Simulation summary

2H-CdI2 [P-3m1], sheet, 4 layers / LAK / electron effective mass: 0.48 m_e
(10-10) AlCu2InO4 surface [P-3m1], 8.0 Å film / r2SCAN+rVV10 (remark: doubtful: it includes the strain energy of another functional's geometry) / surface energy: 0.89 J/m2
SSeW [Pm] / r2SCAN+D3(BJ) / computed widest gap near the Fermi level: 1.030 eV / computed gap between filled and empty levels: 1.030 eV [lab value: SSeW (P3m1): optical gap = 1.9 eV (film, 1 layer, 0 K, photoluminescence)]
CGeSn2 [R3m], neutral germanium vacancy defect (Vac_Ge), 28-atom cell, from the pure elements / PET-OMAD-S (machine-learned potential) / formation energy: -0.37 eV
(100) Cd3SSe2 surface [Imm2], 6.5 Å film / DFT-PBE / electron affinity: 4.20 eV
α-GeSe, sheet, 1 layer / HSE06@PBE / electron affinity: 3.13 eV [lab value: GeSe (Pnma): electron affinity = 4.27 eV (ionisation energy less the band gap)]
Li3NbS2Te2 [Cmm2] / PBE+D2 / formation energy: -0.95 eV/atom
Fe2PtRu [P4/mmm] / DFT-PBEsol / density of states within about 0.4 eV of the Fermi level: 1.049 states/eV per atom / largest spin moment on one atom: 2.502 μB
(001) I4LaSr surface [C2/c], 12.4 Å film / DFT-PBEsol / electron affinity: 2.30 eV
(100) As2W surface [C2/m], 4.0 Å film / DFT-PBEsol / mean distance to the nearest neighbour: 2.530 Å / distance between the film's outermost nuclei: 2.217 Å / shortest distance between two atoms: 2.526 Å
ZrWTi2C4 [R-3m] / PET-OMat-S (machine-learned potential) / formation energy: -0.65 eV/atom
(11-20) As2Ga2InSb surface [P3m1], 4.3 Å film / DFT-PBEsol / electron affinity: 3.60 eV